Calculated properties

We ran r²SCAN on tetragonal Ni2CoPd [No. 123] and found that its density of states within about 0.2 eV of the Fermi level is 0.927 states/eV per atom, its mean Fermi velocity is 3.583 10⁵ m/s, its spin polarisation near the Fermi level is -63.01 % and its largest spin moment on one atom is 2.169 μB.

We ran optB86b-vdW on Li6PAs [P-6m2] (+1.5% biaxial strain in the (10-10) plane) and found that its volume is 15.7 Å³ per atom.

When monoclinic Mg2CdCaTe4 [No. 8] is calculated with GGA-PBEsol, the shear modulus (Hill average) is 6.87 GPa, the Young's modulus (Hill average) is 19.27 GPa, the Poisson's ratio (Hill average) is 0.402, the longitudinal speed of sound in a polycrystal is 3.189 km/s and the transverse speed of sound in a polycrystal is 1.292 km/s.

When orthorhombic MnCoPdNi [No. 47] is calculated with PET-OMat-S (machine-learned potential), the bulk modulus is 134 GPa.

In the lab, unstrained Pt (Fm-3m) shows a volume of 15.09 Å³/atom (diffraction). When cubic platinum [No. 225] (ε_biax = -1.5% in the (001) plane) is calculated with GGA-PBE, the volume is 15.5 Å³ per atom.

When rhombohedral In2Al5P7 [No. 160] (constrained to the In2Ga5P7 lattice) is calculated with GGA-PBEsol, the hole mass (harmonic mean over directions) is 0.355 m_e.

We ran GGA-PBEsol on trigonal Bi4P2Te5Se [No. 156] (ε_biax = +1% in the (10-10) plane) and found that its energy relative to the unstrained cell is 1.392 meV/atom and its mean in-plane stress, positive in tension is 0.761 GPa.

When monoclinic HfTi3O8 [No. 3] (ε_biax = +1.5% in the (001) plane) is calculated with GFN1-xTB (tight binding), the energy relative to the unstrained cell is 2.580 meV/atom and the mean in-plane stress, positive in tension is 2.767 GPa.

When α-copper indium selenide (+2.25% [100]/[001] shear strain) is calculated with PET-OMat-S (machine-learned potential), the energy relative to the unstrained cell is 1.173 meV/atom and the shear stress is 0.662 GPa.

We ran MACE-MPA-0 (machine-learned potential) on cubic Co2NiSn [No. 216] and found that its lowest optical phonon at the zone centre (negative if imaginary) is 114.1 cm⁻¹.

When tetragonal KLaIrO4 [No. 107] (ε_biax = +0.75% in the (110) plane) is calculated with SevenNet-l3i5 (machine-learned potential), the volume is 14.4 Å³ per atom.

We ran mBJ on CdCl2-type CoCl2 [R-3m] (remark: doubtful) and found that its hole mass (harmonic mean over directions) is 1.843 m_e.